First-principles data

Ag3PS4 [Pmn21]
functional: HSE06
computed direct gap Eg^dir: 2.21 eV
computed band gap in the presence of spin-orbit coupling: 2.20 eV
ρ: 4.56 g cm⁻³
formation energy with respect to competing phases: -30 meV atom⁻¹
lab value: optical gap = 2.43 eV (at room temperature, by diffuse reflectance)

Mg2Zr2Ag [I4/mmm], (001) surface
functional: RPA, on RPBE's structures
RPA adsorption energy of CO: -1.19 eV

ScNbNi2Sn2(110) surface [I-42d], non-spin-polarized
functional: r2SCAN
surface energy per unit area: 2.0 J m⁻²

Ba2Bi2O5 [P21/c], (100) surface
functional: the study of adsorption in HSE06 (starting from r²SCAN's structures)
NH3 adsorption energy (HSE06): -0.37 eV